DFT results

* Cu2CrS4 (space group P-42m, #111): HSE calculated energy band gap 1.13 eV
* TlAg3Br6Cl2 (space group C2/m): r2SCAN+rVV10 calculated energy band gap 0.00 eV
* ordered Rb3OBr0.5Cl0.5 (space group Cmmm, #65): HSE calculated energy band gap 1.84 eV
* Rb2KMgF6 (space group I4/m): HSE calculated energy band gap 0.38 eV
* Fe2AlO4 (space group I-4m2): r2SCAN+U calculated energy band gap 0.14 eV
* Cs2ThMo3O12 (space group Pnnm, #58): HSE calculated energy band gap 5.07 eV
* CH6N5NaO3 (space group C2/c, #15): HSE calculated energy band gap 5.01 eV
* CaNiRhAs2 (space group I-4m2, #119): r²SCAN calculated energy band gap 0.00 eV
* SmCrTeO6 (space group P-31c, #163): HSE (remark: 4f levels left out) calculated energy band gap 4.48 eV
* K2OsF6 (space group P-3m1): HSE calculated energy band gap 2.28 eV
* K2NiF4-type La2CoO4: HSE calculated energy band gap 2.21 eV
* Rb2Eu2BiSb (space group P4mm, #99): r2SCAN+rVV10 calculated energy band gap 0.28 eV
* Ag3VS4 (space group Pmn21): HSE calculated energy band gap 1.40 eV
* C5H6N2O2 (space group Ibam, #72): HSE calculated energy band gap 4.46 eV
* TiGeO4 (space group P2_1/c, #14): GW (G0W0@r2SCAN) calculated energy band gap 3.48 eV
* SrCuInSe3 (space group P2_1/m, #11): HSE calculated energy band gap 1.16 eV
* KAlH3 (space group Imm2): r²SCAN calculated energy band gap 3.02 eV
* Li4CoPdO6 (space group C2, #5): r2SCAN+U calculated energy band gap 1.45 eV
* Ti3CO2 (space group Fddd, #70): HSE calculated energy band gap 0.00 eV
* Sb2O3 (space group Pccn, #56): HSE calculated energy band gap 3.19 eV [measured: optical gap = 3.32 eV (taking the transition as direct, at an unstated temperature, by diffuse reflectance, on a powder)]
* MnGe(SO4)3 (space group R3c, #161): HSE calculated energy band gap 3.68 eV
* Mg2VO3 (space group P-3m1, #164): HSE calculated energy band gap 3.15 eV
* BaTh2P3 (space group P63/mmc): HSE calculated energy band gap 0.00 eV
* Ba2H2O (space group Ibam, #72): r2SCAN+rVV10 calculated energy band gap 2.72 eV